When Ca2HgZnTe4 (I-42m) is calculated with r2SCAN meta-GGA, the magnetic moment is 0.00 μB per atom.

We ran r2SCAN meta-GGA on cubic Ga8As7N (F-43m) and found that its G is 47 GPa and its tensile modulus is 117 GPa.

When the (1 0 0) face of orthorhombic As2Se3 (arsenic triselenide) (Pnma) is calculated with HSE06, as a correction to r²SCAN+rVV10, the HSE06 depth of the valence band maximum below the vacuum level is 5.25 eV and the depth of the HSE06 conduction band minimum below the vacuum level is 4.06 eV.

When pyrochlore samarium dititanate is calculated with r2SCAN meta-GGA, the density is 6.31 g/cc and the ΔE vs. competing phases is 27 meV/atom.

When Sc6Rh2Al (Immm) is calculated with r2SCAN meta-GGA, the compression modulus is 83 GPa.

We ran r2SCAN meta-GGA on the (3 1 -1) face of monoclinic zirconium nitride (Zr5N2) (C2/c) and found that its electron work function is 2.95 eV.

When the orthorhombic InAsSe (1 7 0) surface (Cmcm) is calculated with r²SCAN+rVV10, the electron work function is 5.41 eV.

We ran r²SCAN+U on NdCrO4 (I41/amd) and found that its density is 5.02 g/cc and its ΔE vs. competing phases is -2 meV/atom.

We ran a hybrid's calculation of manganese's light (HSE06 ΔSCF on r²SCAN+U's structure, scaled to measurement) on CaZn2F6 (Pbcn) (ion: Mn2+) and found that its photon energy of Mn(II) emission is 2.322 eV.

We ran G0W0 with spin-orbit coupling on rhombohedral BiGeTe3 (R-3) and found that its calculated band gap Eg is 0.44 eV.

We ran r2SCAN meta-GGA on rhombohedral intermetallic Cs2Au3Sn2 (R-3m) and found that its magnetic moment is 0.00 μB per atom.

When the (01-15) face of rhombohedral titanium nitride (Ti3N2) (R-3c) is calculated with GGA-PBEsol, the surface energy is 2.77 J/m².

When rhombohedral lead niobium oxide (Pb3Nb4O13) (R3m) is calculated with r2SCAN meta-GGA, the magnetic moment is 0.00 μB per atom.

When the cubic intermetallic ScNi4Au (2 1 0) surface (F-43m) is calculated with r2SCAN meta-GGA, the surface energy is 2.15 J/m².

When monoclinic strontium iridium oxide (Sr4Ir3O10) (P21/c) is calculated with r2SCAN meta-GGA (remark: the magnetic order is undecided), the maximum local moment m_max is 0.20 μ_B, the saturation magnetisation μ_0M_s is 0.05 T, the magnitude of the spin polarisation P at the Fermi energy is 92 % and the energetic preference for ferromagnetism over the lowest-lying alternative ordering is 2 meV per magnetic atom.

When hexagonal intermetallic Li2Pd3Pb3 (P63/mcm) is calculated with r2SCAN meta-GGA, the magnetic moment is 0.00 μB per atom.

We ran r2SCAN meta-GGA on tetragonal intermetallic PdCu3Au4 (P4/mmm) and found that its G is 32 GPa and its tensile modulus is 91 GPa.

When the (01-12) surface of VCrGeC (P-3m1) (no spin) is calculated with r2SCAN meta-GGA, the electron work function is 3.99 eV.

We ran revTPSS on a H interstitial in theta-copper dialuminide (remark: in a cell of 12 atoms) and found that its binding energy Eb of one inserted H atom is -0.33 eV and its volume occupied by a single inserted H atom is 5.2 Å3.

When rhombohedral lithium fluoride (Li4F3) (R-3m) is calculated with r²SCAN+D4, the compression modulus is 52 GPa.

We ran r2SCAN meta-GGA on rhombohedral scandium tungsten nitride (ScWN3) (R3c) and found that its density is 7.79 g/cc, its ΔE vs. competing phases is 50 meV/atom and its atomisation energy per atom is 6.37 eV atom⁻¹.

When monoclinic intermetallic La3Nd2Sn4 (P21/c) is calculated with r²SCAN+rVV10, the E_f is -0.95 eV atom⁻¹.

When the (112) surface of Zr2PdSb3 (P-4m2) is calculated with DFT-LDA, the electron work function is 4.59 eV.

We ran r2SCAN meta-GGA on tetragonal AgCuHgGeS4 (I-4) and found that its lowest E_f (antisite pair) is 0.11 eV.

We ran the study of doping limits (r²SCAN, against HSE06's band edges) on Cu2CdSiTeS3 (Cm) and found that its n-type pinning energy below the CBM is 0.81 eV and its E_pin(p-type) − E_VBM is -0.07 eV.

When orthorhombic barium zinc oxide (BaZn2O3) (Cmc21) is calculated with derived from HSE06, and from the study of self-trapping (r²SCAN, with the carrier's self-interaction removed), with any spin-orbit correction, the calculated conduction band minimum relative to the small hole polaron level, with any spin-orbit correction to Eg is 2.68 eV.

When Sr on La's site in La2O2(O2) (C2/m) is calculated with the study of a defect (r²SCAN, along one configuration coordinate), the FWHM of the defect emission band at 300 K is 0.81 eV and the defect electron-phonon coupling strength (Huang-Rhys S) is 12.9.

When TiPdCu2 (Pmmn) is calculated with r2SCAN meta-GGA, the G is 54 GPa and the tensile modulus is 146 GPa.

We ran r2SCAN meta-GGA on the tetragonal intermetallic ThPb (1 1 6) surface (I41/amd) and found that its electron work function is 3.39 eV.

We ran r2SCAN meta-GGA on tetragonal silver aluminum tin sulfide (AgAlSnS4) (P4322) and found that its E_f is -0.72 eV atom⁻¹.

When orthorhombic intermetallic Li10BaMg2 (Fmmm) is calculated with r²SCAN+rVV10 (remark: 20% if the elements aren't told apart), the percentage area of the main crystallographic form in the equilibrium habit is 14 %.

When monoclinic BaAs2O6 (C2/c) is calculated with HSE06 hybrid DFT, the calculated direct gap Eg^dir is 5.02 eV.